We ran MACE-MPA-0 (machine-learned potential) on CoCuSb3 [P63mc] and found that its lowest optical phonon at the zone centre (negative if imaginary) is 38.76 cm⁻¹.
When trigonal Cu7Si2 [P-3m1, No. 164] is calculated with DFT-LDA, the reflectance at 589 nm is 48.13 %, the refractive index at 589 nm is 2.498, the extinction coefficient at 589 nm is 2.651, the refractive index at 193 nm is 1.582 and the extinction coefficient at 193 nm is 2.049.
When monoclinic TiCs2F2Cl4 [C2/m, No. 12] is calculated with GGA-PBEsol, the onset of strong absorption (10 per μm) is 2.616 eV, the reflectance at 589 nm is 11.68 %, the refractive index at 589 nm is 2.038, the extinction coefficient at 589 nm is 0.001, the refractive index at 193 nm is 1.685 and the extinction coefficient at 193 nm is 0.149.
When triclinic Sc4AsTeSe3 [P1, No. 1] (ordered variant in P1) is calculated with MS1, the density of states within about 0.4 eV of the Fermi level is 0.333 states/eV per atom.
We ran HSE06+D3(BJ) on triclinic C16H4Cl4N4 [P-1, No. 2] (1.5 GPa) and found that its calculated smallest direct gap is 2.296 eV.
When cubic SnPtCa [P2_13, No. 198] is calculated with PET-OMat-S (machine-learned potential), the shear modulus (Hill average) is 15.40 GPa, the Young's modulus (Hill average) is 41.48 GPa, the elastic constant C11 is 72.43 GPa, the elastic constant C12 is 31.49 GPa, the elastic constant C44 is 12.71 GPa and the Poisson's ratio (Hill average) is 0.347.
We ran r²SCAN on B5PBi2Sb2 [Imm2] and found that its formation energy is 0.46 eV per atom.
When hexagonal Ti5Ge3O [P6_3/mcm, No. 193] is calculated with N12, the calculated band gap is 0.00 eV.
We ran GGA-PBEsol on tetragonal Pd9CrTa2 [P4/mmm, No. 123] and found that its density of states within about 0.4 eV of the Fermi level is 0.555 states/eV per atom, its spin polarisation near the Fermi level is 49.51 % and its largest spin moment on one atom is 3.474 μB.
We ran r²SCAN on monoclinic HgPbSSe [Cm, No. 8] (remark: doubtful: the gap is so narrow that the bands may be inverted) and found that its mean electron effective mass is 0.28 electron masses.
When chalcopyrite magnesium germanium arsenide is calculated with PET-OMat-S (machine-learned potential), the formation energy is -0.26 eV per atom.
We ran GGA-PBEsol on orthorhombic Zn3Hg2MgTe6 [Pmm2, No. 25] and found that its hole mass (harmonic mean over directions) is 0.142 m_e, its shear modulus (Hill average) is 17.25 GPa, its Young's modulus (Hill average) is 45.85 GPa, its Poisson's ratio (Hill average) is 0.329 and its longitudinal speed of sound in a polycrystal is 3.301 km/s.
We ran PET-OMat-S (machine-learned potential) on rhombohedral FeZr3Se6 [R-3, No. 148] and found that its lowest optical phonon at the zone centre (negative if imaginary) is 95.95 cm⁻¹.
When monoclinic NiMg2SrF8 [P2/m, No. 10] is calculated with MACE-MPA-0 (machine-learned potential), the lowest optical phonon at the zone centre (negative if imaginary) is 66.81 cm⁻¹.
When tetragonal CdBe2Te3 [I4/mmm, No. 139] is calculated with r2SCAN+SOC, the density of states within about 0.2 eV of the Fermi level is 0.325 states/eV per atom.
We ran HSE on orthorhombic Sn2Si2CGe3 [Cmm2, No. 35] (remark: doubtful: it includes the strain energy of another functional's geometry) and found that its formation energy is 0.36 eV per atom.
We ran r2SCAN+SOC on monoclinic Y2La4Si3Se3 [C2/m, No. 12] and found that its formation energy is -1.52 eV per atom.
We ran HSE on monoclinic GaIn3PdSr [Cm, No. 8] and found that its density of states within about 0.4 eV of the Fermi level is 0.329 states/eV per atom.
We ran MACE-MPA-0 (machine-learned potential) on monoclinic Al6AgNiRh4 [C2/m, No. 12] and found that its shear modulus (Hill average) is 69.47 GPa, its Young's modulus (Hill average) is 183.7 GPa, its Poisson's ratio (Hill average) is 0.322, its longitudinal speed of sound in a polycrystal is 5.957 km/s, its transverse speed of sound in a polycrystal is 3.052 km/s and its elastic Debye temperature is 425.0 K.
We ran TASK on B20 CrGe [P213] (at 6 GPa) and found that its net magnetic moment is 0.97 μB per atom.
We ran SevenNet-l3i5 (machine-learned potential) on rhombohedral Ga7AlP4Bi4 [R3m, No. 160] and found that its volume is 26.3 Å³ per atom.
When rhombohedral Sb2Se2Te [R-3m, No. 166] (1 GPa) is calculated with HSE06+D3, the change in volume is -3.205 %.
When calcite-type InBO3 [R-3c] (+2% uniaxial strain along [1-100]) is calculated with GGA-PBEsol, the volume is 10.5 Å³ per atom. When unstrained InBO3 (R-3c) is measured, the volume is 10.36 Å³/atom (296 K, diffraction).
We ran GGA-PBEsol on orthorhombic InAu2Mn [Pmmm, No. 47] and found that its volume is 17.3 Å³ per atom.